DFT results

formula, space group, theory, formation energy from the elements [eV atom⁻¹], observed
BaBiPtSb, "Cmcm, No. 63", r2SCAN+rVV10, -0.87, -
AsCa₂FeO₆, "P4mm, No. 99", r2SCAN+U, -2.32, -
AsPd₃Sb, "C2/m, No. 12", r2SCAN, -0.36, -
GaIrTiZn, "F4̄3m, No. 216", r2SCAN, -0.57, -
AcCs₂LaO₄, "P2/m, No. 10", r2SCAN, -2.76, -
Ca2AuZn5, Cmcm, r2SCAN, -0.39, -
CuCrO2, R-3m, r2SCAN+U, -1.75, "formation enthalpy = -1.738 eV/atom (delafossite 3R, powder, 298 K, third-law analysis of literature emf data with measured heat capacity)"
Ag₃Au₄Mg₂, "C2/m, No. 12", r2SCAN, -0.31, -
CoNb₄Ru₅, "C2/m, No. 12", r2SCAN, -0.25, -
F₅LiNaTl, "C2/c, No. 15", r2SCAN, -2.53, -
Ga₇PdY₂, "P4mm, No. 99", r2SCAN, -0.58, -
Co₃Ni₇, "Amm2, No. 38", r2SCAN, 0.00, -